At the rev-vdW-DF2 level, AuSnSb<sub>2</sub> in No. 65 (P = 1 GPa) (remark: without LO-TO splitting) shows a highest optical phonon frequency at Γ of 136 cm⁻¹.
At the DFT-PBEsol level, YScAl<sub>2</sub>N<sub>4</sub> in No. 12 (+2.4% (010) biaxial strain) (remark: without LO-TO splitting) shows a highest optical phonon frequency at Γ of 645 cm⁻¹.
At the vdW-DF3-opt1 level, L12 TaCo<sub>3</sub> (+1.5% (001) biaxial strain) (remark: without LO-TO splitting) shows a highest optical phonon frequency at Γ of 262 cm⁻¹.
At the r2SCAN+D3(BJ) level, VSe<sub>2</sub> in No. 186 (keeping the VS<sub>2</sub> lattice) (remark: without LO-TO splitting) shows a highest optical phonon frequency at Γ of 390 cm⁻¹.
At the DFT-PBEsol level, BeCdSn2P4 in I-4 (remark: without LO-TO splitting) shows a highest optical phonon frequency at Γ of 541 cm⁻¹.
As measured, GaS (3R rhombohedral R-3m) has a highest zone-centre phonon of 362 cm⁻¹ (film, Raman). At the rVV10 level, GaS in No. 166 (+1.5% shear, axes [11-20] and [0001]) (remark: without LO-TO splitting) shows a highest optical phonon frequency at Γ of 343 cm⁻¹.
According to MACE-MPA-0 (machine-learned potential), LaEr2NC2 in P-3m1 (remark: without LO-TO splitting) has a highest optical phonon frequency at Γ of 412 cm⁻¹.
According to DFT (LDA), CdHg<sub>2</sub>SeTe<sub>2</sub> in No. 156 (remark: without LO-TO splitting) has a highest optical phonon frequency at Γ of 174 cm⁻¹.
At the DFT-PBEsol level, Al<sub>3</sub>InS<sub>4</sub>Se<sub>2</sub> in No. 8 (remark: without LO-TO splitting) shows a highest optical phonon frequency at Γ of 478 cm⁻¹.
At the PET-OMat-S (machine-learned potential) level, KNa<sub>2</sub>Au<sub>3</sub>SbP in No. 160 (-1.6% (0001) biaxial strain) (remark: without LO-TO splitting) shows a highest optical phonon frequency at Γ of 314 cm⁻¹.
At the r2SCAN+D3(BJ) level, ZrSe<sub>5</sub> in No. 63 (-2.4% strain along the [001] axis, no transverse cell relaxation) (remark: without LO-TO splitting) shows a highest optical phonon frequency at Γ of 309 cm⁻¹.
At the hybrid DFT (HSE06) level, Ga<sub>3</sub>AlN<sub>4</sub> in No. 160 (uniaxial strain ε = +0.8% along [11-20]) (remark: without LO-TO splitting) shows a highest optical phonon frequency at Γ of 793 cm⁻¹.
At the DFT-PBEsol level, In<sub>2</sub>AlP<sub>2</sub>Sb in No. 156 (remark: without LO-TO splitting) shows a highest optical phonon frequency at Γ of 340 cm⁻¹.
According to DFT (r2SCAN), AuAlTe<sub>2</sub> in No. 122 (keeping the AuGaTe<sub>2</sub> lattice) (remark: without LO-TO splitting) has a highest optical phonon frequency at Γ of 310 cm⁻¹.
According to hybrid DFT (HSE06), ZnIn<sub>2</sub> in No. 140 (remark: without LO-TO splitting) has a highest optical phonon frequency at Γ of 160 cm⁻¹.
According to MACE-MPA-0 (machine-learned potential), CdZnIn<sub>4</sub>O<sub>8</sub> in No. 160 (-0.8% (0001) biaxial strain) (remark: without LO-TO splitting) has a highest optical phonon frequency at Γ of 598 cm⁻¹.
At the hybrid DFT (HSE06) level, Ag<sub>5</sub>Sn in No. 5 (remark: without LO-TO splitting) shows a highest optical phonon frequency at Γ of 153 cm⁻¹.
In the lab, unstrained Rb2SnCl6 (Fm-3m) shows a highest zone-centre phonon of 318.2 cm⁻¹ (single crystal, 295 K, Raman). According to DFT (r2SCAN), vacancy-ordered double perovskite Rb<sub>2</sub>SnCl<sub>6</sub> (uniaxial strain ε = +2% along [001]) (remark: without LO-TO splitting) has a highest optical phonon frequency at Γ of 307 cm⁻¹.
According to PET-OMat-S (machine-learned potential), hcp Co (uniaxial strain ε = +2% along [1-100]) (remark: without LO-TO splitting) has a highest optical phonon frequency at Γ of 265 cm⁻¹.
At the hybrid DFT (HSE06) level, Ag2CO3 in P21/m (+1.5% biaxial strain in the (010) plane, other dimensions held) (remark: without LO-TO splitting) shows a highest optical phonon frequency at Γ of 1551 cm⁻¹.
According to PET-OMat-S (machine-learned potential), Mn<sub>3</sub>Ni<sub>2</sub> in No. 123 (remark: doubtful: it relaxed to a cell whose proportions differ from the given one's by over 8%; without LO-TO splitting) has a highest optical phonon frequency at Γ of 255 cm⁻¹.
At the hybrid DFT (HSE06) level, RuPtAl<sub>2</sub> in No. 123 (remark: without LO-TO splitting) shows a highest optical phonon frequency at Γ of 338 cm⁻¹.
According to hybrid DFT (HSE06), CsO<sub>2</sub>Cl in No. 15 (remark: without LO-TO splitting) has a highest optical phonon frequency at Γ of 901 cm⁻¹.
At the DFT-PBEsol level, SnPb<sub>2</sub>CGe<sub>2</sub> in No. 119 (remark: without LO-TO splitting) shows a highest optical phonon frequency at Γ of 406 cm⁻¹.
At the r2SCAN+D3(BJ) level, CuAgAl<sub>2</sub>C<sub>2</sub>O<sub>2</sub>Cl<sub>8</sub> in No. 1 (remark: without LO-TO splitting) shows a highest optical phonon frequency at Γ of 2200 cm⁻¹.
At the DFT-PBEsol level, RbLi2SbBr6 in #148 (-1.6% (0001) biaxial strain) (remark: without LO-TO splitting) shows a highest optical phonon frequency at Γ of 279 cm⁻¹.
At the DFT-PBEsol level, Li7TaO6 in R3 (-1.2% uniaxial strain along [0001]) (remark: without LO-TO splitting) shows a highest optical phonon frequency at Γ of 745 cm⁻¹.
According to hybrid DFT (HSE06), CrAl<sub>4</sub> in No. 229 (remark: without LO-TO splitting) has a highest optical phonon frequency at Γ of 424 cm⁻¹.
In experiments on unstrained AlAs (zinc blende, F-43m), the highest zone-centre phonon is 363 cm⁻¹ (Raman). According to DFT (r2SCAN), zinc-blende AlAs in F-43m (+3% uniaxial strain along [110], other dimensions held) (remark: without LO-TO splitting) has a highest optical phonon frequency at Γ of 351 cm⁻¹.
At the DFT (r2SCAN) level, pyrite-type GeN<sub>2</sub> (P = 15 GPa) (remark: without LO-TO splitting) shows a highest optical phonon frequency at Γ of 1036 cm⁻¹.
According to MACE-MPA-0 (machine-learned potential), Cu2InGaS4 in I-4 (remark: without LO-TO splitting) has a highest optical phonon frequency at Γ of 322 cm⁻¹.
According to DFT (r2SCAN), PdAuZn in Cm (remark: without LO-TO splitting) has a highest optical phonon frequency at Γ of 190 cm⁻¹.